First-principles data

At the DFT (PBEsol) level, Mg₂Si [Fm3̄m, no. 225] (+3% uniaxial strain along [001]) shows a Voigt–Reuss–Hill shear modulus of 42.00 GPa, a VRH Young's modulus of 99.13 GPa, a total energy per atom referenced to zero strain of 5.925 meV/atom, a uniaxial stress (+ tensile, − compressive) of 3.196 GPa, a VRH Poisson's ratio of 0.180 and a longitudinal acoustic velocity (polycrystalline average) of 7.379 km/s. Measurements on unstrained Mg2Si (Fm-3m) find a shear modulus of 47.6 GPa (single crystal, isotropic average of measured single-crystal elastic constants), a Young's modulus of 110 GPa (resonant ultrasound) and a Poisson's ratio of 0.18.

At the DFT (PBE) level, Ta₂NbB₆ [R3̄m, no. 166] shows a Voigt–Reuss–Hill shear modulus of 206.3 GPa, a VRH Young's modulus of 503.5 GPa, a maximum zone-centre phonon frequency ω_max of the modelled cell of 799.2 1/cm, an E_mix (ref. TaB₂ and NbB₂, both P6/mmm) of -3.735 meV/atom, a VRH Poisson's ratio of 0.220 and a longitudinal acoustic velocity (polycrystalline average) of 7.439 km/s.